{"formula": "Sm2Mn3Sb4S12", "sg": "C2/m", "xc": "r2SCAN0", "ΔH_f [eV/atom]": -1.13}
{"formula": "Na2In2GeS6", "sg": "Cc", "xc": "r²SCAN", "ΔH_f [eV/atom]": -0.93}
{"formula": "C15 HfZn₂", "experimental value": "Debye temperature 289 K (cubic Laves, MgCu2 type, calorimetric, low-temperature heat capacity)", "xc": "revPBE+D3", "longitudinal sound speed c_l [km/s]": 4.51, "transverse elastic wave velocity [km/s]": 2.59, "Debye temperature (Θ_D) [K]": 342}
{"formula": "orthorhombic Ta₃N₅", "experimental value": "Ta3N5 (orthorhombic Ta3N5, Cmcm): highest zone-centre phonon 910 cm⁻¹ (film, 300 K, Raman spectroscopy)", "xc": "BLYP", "remark": "without LO-TO splitting", "ω_max(Γ) [cm-1]": 845}